Calculated properties

formula & space group & system & theory & remark & result & lab value \\
\hline
NaCrF4 & P2/m & - & PBE+U & - & net spin moment 0.50 μB/atom & - \\
selenium & #152 & neutral oxygen interstitial defect (O$_{\mathrm{i}}$), cell size N$_{atoms}$ = 27 & PBE0@PBE & - & theoretical largest energy gap near the Fermi level 1.610 eV; theoretical electronic gap between occupied and empty levels 1.610 eV & undoped Se (hexagonal, P3121): band gap = 1.74 eV (300 K, direct) \\
SnHfZrSr$_{3}$O$_{9}$ & Amm2, No. 38 & - & GGA-PBEsol & - & volume per atom 13.8 Å³ per atom & - \\
PtSn$_4$ & #68 & (001) slab, 6.5 Å thick & GGA-PBE & - & electron work function 4.10 eV & PtSn4 (orthorhombic PtSn4, Ccce): work function = 4.7 eV (film, (010) face, photoemission secondary electron cut-off) \\
TiPtSi$_2$ & #31 & (100) slab, 3.6 Å thick & GGA-PBE & - & surface energy 1.42 J/m^2 & - \\
Li$_6$MgCl$_8$ & #139 & substitutional cobalt on the lithium site (CoLi), substituted fraction x = 1/12 & GGA-PBE & - & cell spin magnetic moment 2 μ_B; maximum local spin moment 1.772 μ_B & - \\
Al$_2$NP & #156 & (11$\bar{2}$0) slab, 5.2 Å thick & r²SCAN & - & theoretical energy band gap 1.85 eV & - \\
3R-niobium disulphide & #160 & sheet, 2-layer stack & DFT-LDA & - & electron work function 6.40 eV & - \\
RbCd$_4$As$_3$ & #166 & substitutional phosphorus on the arsenic site (PAs) (8-fold site), substituted fraction x = 1/12 & r²SCAN & doubtful: it includes the strain energy of another functional's geometry & substitutional energy 0.23 eV & - \\
ferroelectric orthorhombic zirconium dioxide & - & (100) slab, 10.5 Å thick & DFT-LDA & doubtful: it includes the strain energy of another functional's geometry & surface energy 1.68 J/m^2 & ZrO2 (amorphous): mean surface energy = 0.5 J/m² (surface in air, drop solution calorimetry) \\
Sc$_3$InN$_4$ & #12 & substitutional gallium on the indium site (GaIn), substituted fraction x = 1/4 & PET-MAD-S 1.6 (machine-learned potential) & - & substitutional energy -0.28 eV & - \\
TaNbSi & #156 & - & GGA-PBE & without LO-TO splitting & maximum zone-center phonon frequency (no LO-TO splitting) 415 cm^-1 & - \\
β-tin(II) fluoride & #19 & (001) slab, 16.5 Å thick & GGA-PBE & doubtful: it includes the strain energy of another functional's geometry & surface energy 0.32 J/m^2 & - \\
β-BaZn$_2$As$_2$ & - & - & GGA-PBE & doubtful & near-Fermi-level density of states (DOS, window half-width ≈ 0.2 eV) 0.038 states/eV per atom & - \\
Na$_3$CuO$_2$ & #167 & - & PBE+U & - & electron band mass 0.64 m₀ & - \\
Zn$_4$SO$_3$ & #215 & - & MACE-MPA-0 (machine-learned potential) & - & volume per atom 14.0 Å³ per atom & - \\
aluminum arsenide & - & - & HSE & - & theoretical energy band gap 2.13 eV & band gap = 2.15 eV (300 K) \\
HfTaTiVSi8 & Cm & - & r²SCAN & doubtful: it includes the strain energy of another functional's geometry & formation energy per atom -0.37 eV/atom & - \\
Pb$_5$S$_4$Se & #166 & (11$\bar{2}$0) slab, 6.3 Å thick & GGA-PBE & doubtful: it includes the strain energy of another functional's geometry & surface energy 0.54 J/m^2 & - \\
cubic STO & - & neutral vacancy on the strontium sublattice (VSr), 35-atom cell, chemical potentials of the pure elements & GGA-PBEsol & - & E$_{form}$ 8.75 eV & - \\
palladium disulfide & #61 & - & DFT-LDA & - & near-Fermi-level density of states (DOS, window half-width ≈ 0.4 eV) 0.216 states/eV per atom & - \\
CsCl-type MgAg & - & - & PBE+D4 & - & theoretical energy band gap 0.00 eV & band gap = 0 eV (metallic, no gap) \\
Y$_3$ScB$_8$ & #191 & - & DFT-LDA & - & theoretical energy band gap 0.00 eV & - \\
RuNiGe$_2$ & #31 & - & SevenNet-l3i5 (machine-learned potential) & - & lowest optical-branch frequency at the BZ center (negative for an imaginary mode) 94.37 cm^-1 & - \\